DFT results

| compound | symmetry | system | functional | remark | result | expt. |
|---|---|---|---|---|---|---|
| arsenic selenide (As$_2$Se$_3$) | Pnma, orthorhombic | - | PET-OMat-S+D3(BJ) (machine-learned potential) | without LO-TO splitting | highest-frequency Γ mode without LO–TO splitting 262 cm⁻¹ | - |
| BiTeF | P6$_3$mc, hexagonal | -1% biaxial strain parallel to (0001) | DFT (PBEsol) | without LO-TO splitting | highest-frequency Γ mode without LO–TO splitting 217 cm⁻¹ | - |
| Cu2HgGeSTe2Se | Cm | - | PET-OMat-S (machine-learned potential) | - | isotropic shear modulus μ (Hill approximation) 19.63 GPa; aggregate Young's modulus Y (VRH) 52.12 GPa; Poisson's ratio (Voigt–Reuss–Hill average) 0.327; longitudinal sound velocity v$_l$ (polycrystalline) 3.520 km/s; transverse sound velocity v$_t$ of the polycrystalline aggregate 1.784 km/s; Debye temperature derived from elastic moduli 201.5 K | - |
| VNbWC3 | I4mm | +0.5% uniaxial strain along [100] | WC | - | density of states N(E) averaged over approximately E$_F$ ± 0.2 eV 0.479 states/eV per atom | - |
| ZrWSSe3 | P3m1 | - | rVV10 | - | enthalpy of formation -0.85 eV atom⁻¹ | - |
| Ta$_2$Ru$_3$IrAl$_2$ | P4mm, tetragonal | - | HISS | - | density of states N(E) averaged over approximately E$_F$ ± 0.2 eV 0.314 states/eV per atom | - |
| WMoAgAl$_9$ | P312, trigonal | - | WC | - | density of states N(E) averaged over approximately E$_F$ ± 0.4 eV 0.445 states/eV per atom | - |
| RbCu$_3$SSe | P3m1, trigonal | - | HSE03 | - | theoretical bandgap 2.51 eV | - |
| TaPd$_2$ | Immm, orthorhombic | -2.25% strain applied along the [001] axis | r2SCAN meta-GGA | - | lowest optical phonon frequency at Γ (imaginary shown as negative) 115.9 cm⁻¹ | - |
| YCo2Ge2 | I4/mmm | +3% biaxial strain in the (001) plane, other dimensions held | WC | - | density of states N(E) averaged over approximately E$_F$ ± 0.2 eV 0.886 states/eV per atom | - |
| Ca$_2$SnS$_3$ | P$\bar{3}$m1, trigonal | - | MACE-MPA-0 (machine-learned potential) | - | lowest optical phonon frequency at Γ (imaginary shown as negative) 58.58 cm⁻¹ | - |
| BaSrIr$_4$Ge$_4$ | Cmmm, orthorhombic | - | r2SCAN meta-GGA | - | enthalpy of formation -0.69 eV atom⁻¹ | - |
| BaSrBiF | P4/nmm | - | HSEsol | - | theoretical smallest valence-to-conduction band gap at the same k-point 1.303 eV | - |
| TiGeP2O | Cc | - | DFT (PBEsol) | doubtful: this method may have relaxed the cell to another structure than the given one | V/N 19.0 Å3/atom | - |
| RuCo$_3$ | R$\bar{3}$m, rhombohedral | - | DFT (PBEsol) | - | enthalpy of formation 0.16 eV atom⁻¹ | - |
| TiCuZnGe | Pmmm | - | r2SCAN meta-GGA | - | enthalpy of formation -0.32 eV atom⁻¹ | - |
| Ge$_5$Si | I$\bar{4}$m2, tetragonal | - | rSCAN | - | V/N 22.4 Å3/atom | - |
| NbPt | P4/mmm, tetragonal | - | MACE-MPA-0 (machine-learned potential) | - | elastic constant C$_{44}$ 128.9 GPa; Poisson's ratio (Voigt–Reuss–Hill average) 0.305; longitudinal sound velocity v$_l$ (polycrystalline) 5.174 km/s; transverse sound velocity v$_t$ of the polycrystalline aggregate 2.740 km/s; Debye temperature derived from elastic moduli 358.1 K | - |
| tetragonal SrC2 | I4/mmm | +1% biaxial strain in the (100) plane | DFT (PBEsol) | without LO-TO splitting | highest-frequency Γ mode without LO–TO splitting 1853 cm⁻¹ | unstrained SrC2 (I4/mmm): highest zone-centre phonon = 1847 cm⁻¹ (powder, Raman) |
| ordered Si$_{0.5}$Ge$_{0.375}$Sn$_{0.125}$ | Cm, monoclinic | -2% biaxial strain parallel to (001) | r2SCAN meta-GGA | - | V/N 22.8 Å3/atom | - |
| Ir$_4$Pd$_2$InGa$_5$ | I4/mmm, tetragonal | - | r2SCAN meta-GGA | - | V/N 14.6 Å3/atom | - |
| ordered Al$_{0.75}$Ga$_{0.25}$P | Amm2, orthorhombic | - | DFT (PBEsol) | - | average ε$_∞$ 8.565; polarization-averaged long-wavelength refractive index 2.927 | - |
| WMoSi$_2$C$_4$ | P3m1, trigonal | - | rev-vdW-DF2 | - | density of states N(E) averaged over approximately E$_F$ ± 0.2 eV 0.396 states/eV per atom | - |
| ordered Si$_{0.5}$Ge$_{0.125}$Sn$_{0.375}$ | Pmm2, orthorhombic | - | PET-OMAD-S (machine-learned potential) | - | V/N 25.2 Å3/atom | - |
| CaLiAl | P-62m | - | r2SCAN meta-GGA | - | V/N 25.6 Å3/atom | - |
| ZrMn$_2$Co$_2$Cu | Imm2, orthorhombic | - | DFT-LDA | not the ground state; doubtful: it includes the strain energy of another functional's geometry | formation energy referenced to the F$\bar{4}$3m phases of ZrCo$_4$Cu and ZrMn$_4$Cu 2.823 meV/atom | - |
| Ag$_2$HgGeSe$_4$ | I$\bar{4}$2m, tetragonal | - | r2SCAN meta-GGA | - | V/N 22.9 Å3/atom | - |
| NaBaTi$_2$O$_6$ | P4/mmm, tetragonal | - | HSE06 hybrid DFT | - | theoretical bandgap 0.00 eV | - |
| Al$_2$STe$_2$ | Imm2, orthorhombic | - | r2SCAN meta-GGA | - | mass density 3.826 g/cm3; average nearest-neighbour interatomic distance 2.378 Å; unit-cell parameter a 4.147 Å; lattice parameter b 12.06 Å; c-axis length 5.921 Å; average first-shell bond length around the Al site 2.197 Å | - |
| Ba4O3 | P-43m | - | r2SCAN meta-GGA | without LO-TO splitting | highest-frequency Γ mode without LO–TO splitting 326 cm⁻¹ | - |
| ordered Mg$_{0.5}$Hg$_{0.5}$O | R$\bar{3}$m, rhombohedral | +1.2% strain applied along the [0001] axis | DFT (PBEsol) | - | V/N 13.4 Å3/atom | - |
| ordered Ba$_2$Sb$_{0.5}$P$_{0.5}$ | Cmcm, orthorhombic | - | PET-MAD-S 1.6 (machine-learned potential) | - | isotropic shear modulus μ (Hill approximation) 16.81 GPa; aggregate Young's modulus Y (VRH) 42.33 GPa; highest Gamma-point phonon wavenumber of the calculated cell 179.8 cm⁻¹; Poisson's ratio (Voigt–Reuss–Hill average) 0.259; longitudinal sound velocity v$_l$ (polycrystalline) 3.226 km/s; transverse sound velocity v$_t$ of the polycrystalline aggregate 1.841 km/s | - |